Simulation summary

Compound  Space group  System  Theory  Remark  Result  observed
HfNb7C2N6  Pmm2  -1.2% biaxial strain in the (100) plane  DFT (r2SCAN)  -  lattice constant a 4.431 Å; lattice constant b 4.365 Å; lattice constant c 8.910 Å; density 9.029 g/cm³; mean distance to the nearest neighbour 2.186 Å; shortest distance from Nb to its first shell of neighbours 2.175 Å  -
WTiAl10  P312, no. 149  -  MS2  doubtful  density of states within about 0.4 eV of the Fermi level 0.445 states/eV per atom  -
Ag2PbO2  C2/c, no. 15  -  SCAN  doubtful  hole mass (harmonic mean over directions) 0.999 m_e  -
ordered Sn0.5Si0.5O2  Cmmm, no. 65  +1.6% biaxial strain in the (100) plane  HSE06@PBE  -  theoretical band gap 3.4 eV  -
cinnabar-type CdTe  P3121, no. 152  +0.75% biaxial strain in the (0001) plane  MACE-MPA-0 (machine-learned potential)  -  volume 32 Å³/atom  unstrained CdTe (F-43m): volume 34.01 Å³/atom (diffraction)
MgCdZn2O4  Pmm2  -  DFT (LDA)  doubtful  hole mass (harmonic mean over directions) 0.567 m_e  -
Si-II  -  -  DFT-PBE  -  density 3.024 g/cm³; mean distance to the nearest neighbour 2.498 Å; lattice constant a 4.816 Å; lattice constant c 2.660 Å; shortest distance from Si to another atom 2.498 Å  Si (Fd-3m): density 2.33 g/cm³ (bulk)
ordered W0.5Mo0.5O3  P4mm, no. 99  -  DFT-PBE  -  lattice constant a 5.331 Å; lattice constant c 4.065 Å; density 5.401 g/cm³; mean distance to the nearest neighbour 1.821 Å; shortest distance from Mo to its first shell of neighbours 1.714 Å; longest distance from Mo to its first shell of neighbours 1.905 Å  -